At the PBEsol level, monoclinic GeSiN$_{2}$O (Cc) ([010] axis strained uniaxially by -2%) shows an energy relative to the unstrained cell of 2.946 meV/atom and a uniaxial stress, positive in tension of -3.348 GPa.

According to r2SCAN, double perovskite Ca$_{2}$MnReO$_{6}$ has a largest spin moment on one atom of 4.370 μB. In experiments on it, the ordered moment is 4.35 μB (monoclinic double perovskite, for Mn, 2 K, neutron powder diffraction).